Simulation summary

| crystal | space group | system | theory | remark | result | measured |
|---|---|---|---|---|---|---|
| ilmenite zinc metastannate | - | - | DFT (PBEsol) | - | C33 213.3 GPa; C44 27.62 GPa | - |
| tetragonal barium titanate | P4mm, tetragonal | - | PET-MAD-S 1.6 (machine-learned potential) | without LO-TO splitting | top zone-centre optical mode 526 cm⁻¹ | highest zone-centre phonon = 519 cm⁻¹ (polycrystal, Raman) |
| Al4Sb3As | Amm2 | +1.6% biaxial strain in the (001) plane | hybrid DFT (HSE06) | - | theoretical energy gap 0.84 eV | - |
| ordered Cd0.25Zn0.75Se0.5Te0.5 | Pm, monoclinic | +2.4% isotropic strain within the (001) plane | BLYP+D3 | - | theoretical minimum direct band gap 0.632 eV | - |
| yttrium(III) selenide | - | 2D sheet | DFT (PBE) | - | EA 4.56 eV | - |
| tetragonal platinum(II) sulfide | - | - | rev-vdW-DF2 | without LO-TO splitting | top zone-centre optical mode 469 cm⁻¹ | - |
| ordered Nb4NiSn0.5Si0.5 | P422, tetragonal | +2.25% isotropic strain within the (110) plane | DFT (r2SCAN) | - | D(E) averaged from about 0.4 eV below to about 0.4 eV above E_F 0.878 states/eV per atom; energy difference ΔE with respect to the unstrained lattice 17.63 meV per atom; mean in-plane stress (negative in compression) 6.846 GPa | - |
| RhAl | P3m1 | - | DFT (PBEsol) | - | atomic volume 14.3 Å^3/atom | - |
| CSi2O6 | C2, monoclinic | - | DFT (r2SCAN) | - | effective mass of electrons 0.52 mₑ | - |
| gallium arsenide | - | - | bond-order (force field) | without LO-TO splitting | top zone-centre optical mode 305 cm⁻¹ | highest zone-centre phonon = 269 cm⁻¹ (far-infrared ellipsometry) |
| cubic strontium zirconate | - | - | PET-OMAD-S+D3(BJ) (machine-learned potential) | - | frequency of the lowest Γ-point optical mode (negative values denote imaginary frequencies) -80.71 cm⁻¹ | - |
| Ni2PtMn | Pmmm, orthorhombic | +1% uniaxial deformation along [001] | PET-OMat-S (machine-learned potential) | - | atomic volume 12.7 Å^3/atom | - |
| gallium nitride | - | +0.5% isotropic strain within the (0001) plane | DFT (PBEsol) | - | strain component in the direction normal to (0001) -0.238 % | - |
| wurtzite AlAs | P63mc | - | HSE06@PBE | - | theoretical energy gap 2.36 eV | AlAs (F-43m): band gap = 2.16 eV |
| molybdenum disulfide | - | 2D sheet, ε_yy = +1.5%, other strain components zero, y in-plane and ⊥ shortest lattice vector | REBO (force field) | - | energy difference ΔE with respect to the unstrained lattice 3.098 meV per atom; σ_2D (uniaxial, tensile positive) 2.269 N/m | - |
| PbAgCoFe | F-43m, cubic | at 12 GPa | EAM (force field) | - | atomic volume 15.6 Å^3/atom | - |
| ordered Sn0.5Ge0.5 | I-4m2, tetragonal | +2.4% isotropic strain within the (001) plane | DFT (LDA) | - | theoretical energy gap 0.00 eV | - |
| AlB7P8 | Pmm2, orthorhombic | at 1 GPa | r²SCAN+D3(BJ) | - | longest B bond length in the first coordination shell 1.913 Å; volume change -3.677 % | - |
| boron nitride | P-6m2, hexagonal | +3% isotropic strain within the (0001) plane | rev-vdW-DF2 | - | atomic volume 9.4 Å^3/atom | unstrained BN (F-43m): volume = 5.91 Å³/atom (diffraction) |
| ordered Ga0.4Al0.6P0.6As0.4 | R3m, rhombohedral | -0.75% isotropic strain within the (0001) plane | PET-OMat-S (machine-learned potential) | - | energy difference ΔE with respect to the unstrained lattice 1.309 meV per atom; mean in-plane stress (negative in compression) -1.289 GPa | - |
| cubic perovskite lanthanum aluminate | - | +0.8% isotropic strain within the (001) plane | r²SCAN+D4 | doubtful | harmonic average of the effective mass of holes over crystal directions 0.910 mₑ | - |
| Ta2EuO6 | P4/mmm, tetragonal | -2.4% (001) biaxial strain, out-of-plane dimension fixed | DFT (PBE) | - | magnetic moment per atom 0.75 Bohr magnetons per atom | - |
| TaCaO3 | Pm-3m, cubic | - | MACE-MPA-0 (machine-learned potential) | - | enthalpy of formation -2.92 eV per atom | - |
| ScBN2 | Pmma | on the lattice of AlBN2 | rVV10 | - | mean nearest-neighbor separation 1.509 Å; average nearest-neighbor distance at the 3-coordinate Sc site 1.849 Å | - |
| BiGaAl2Sb4 | P-4m2 | - | PET-OMat-S (machine-learned potential) | - | atomic volume 33.5 Å^3/atom | - |
| Fe2KAs2 | I4/mmm, tetragonal | +1% uniaxial deformation along [100] | DFT (PBE) | - | magnetic moment per atom 0.29 Bohr magnetons per atom | - |
| cubic SrTiO3 | Pm-3m | at 10 GPa | PET-OMAD-S (machine-learned potential) | - | atomic volume 11.2 Å^3/atom | SrTiO3 (Pm-3m) at ambient pressure: volume = 11.91 Å³/atom (diffraction) |
| ordered GaAs0.625Sb0.375 | Cm, monoclinic | - | PET-OMat-S (machine-learned potential) | - | atomic volume 26.1 Å^3/atom | - |
| gallium telluride | - | 2D sheet, lattice fixed to that of GaSe | PBE0@PBE | - | EA 3.09 eV | - |
| Ga2Li | P6/mmm, hexagonal | - | DFT (PBEsol) | - | frequency of the lowest Γ-point optical mode (negative values denote imaginary frequencies) 64.52 cm⁻¹ | - |
| BYNO | Fm-3m, cubic | +1% isotropic strain within the (111) plane | DFT (PBEsol) | - | lattice parameter a 8.439 Å; ρ 6.108 g/cc; mean nearest-neighbor separation 2.206 Å; minimum first-shell distance around Ba 2.943 Å; longest Ba bond length in the first coordination shell 3.004 Å; strain component in the direction normal to (111) -0.848 % | unstrained Ba2YNbO6 (Fm-3m): a = 8.441 Å (X-ray powder diffraction); unstrained Ba2YNbO6 (Fm-3m): density = 6.11 g/cm³ |
| BP | R-3m | - | GFN1-xTB (tight binding) | - | Hill-averaged shear modulus G_H 125.2 GPa; Young's modulus (Voigt–Reuss–Hill average) 299.1 GPa; C11 325.6 GPa; C12 73.41 GPa; C13 67.16 GPa; C33 407.8 GPa | BP (F-43m): shear modulus = 136 GPa, Young's modulus = 324 GPa |